Calculated properties

According to PET-MAD-S 1.6 (machine-learned potential), Al3 As7 Ga4 (R3m, #160) (remark: without LO-TO splitting) has a highest optical phonon frequency at Γ of 383 cm⁻¹.
At the DFT-PBE level, La1 O3 Y1 (P3m1, #156) ((0001) biaxial strain, ε = +2.4%) shows a cell parameter a of 3.904 Å, a lattice parameter c of 5.882 Å, a theoretical density of 5.900 g/cm3, an average nearest-neighbor distance of 2.338 Å, a shortest Y nearest-neighbour distance of 2.195 Å and a longest Y–neighbour distance in the first coordination sphere of 2.290 Å.
According to PET-OMAD-S (machine-learned potential), HfZrO4 (P-4m2) (-1.5% uniaxial strain along [001], other dimensions held) has a frequency of the lowest Γ-point optical mode (negative values denote imaginary frequencies) of 111.5 cm⁻¹.
At the CHGNet 0.3.0 (machine-learned potential) level, Bi3 Cl1 O4 P1 Sb1 (Cm, #8) ((001) biaxial strain, ε = +2.4%) shows an E(ε) − E(0) of 5.014 meV per atom and an average in-plane stress (σxx + σyy)/2 (tensile > 0) of 1.338 GPa.
According to LAK, Se1 Si1 Zn3 (P3m1, #156) has a computed energy band gap of 0.0 eV.
At the PBE0@PBE level, As1 Ba1 Cd1 F1 (P4/nmm, #129) (ε_[001] = +3%, uniaxial) shows a computed direct gap Eg,dir of 2.493 eV.
At the PET-MAD-S 1.6 (machine-learned potential) level, Cu1 In1 S2 (P3m1, #156) shows an enthalpy of formation of -0.6 eV atom⁻¹. Experiment gives Cu1 In1 S2 (I-42d) a formation enthalpy of -222 kJ/mol (give or take 0.034, from 902 to 1,110 K, by Knudsen-cell mass spectrometry).
At the GFN1-xTB (tight binding) level, 8H-SiC (P63mc) (+3% biaxial strain in the (10-10) plane) shows a hole effective mass (harmonic mean over directions) of 0.911 mₑ, an E(ε) − E(0) of 27.38 meV per atom and an average in-plane stress (σxx + σyy)/2 (tensile > 0) of 12.45 GPa. Experiment gives unstrained SiC (6H, P63mc) a hole mass of 1 m_e (single overall value).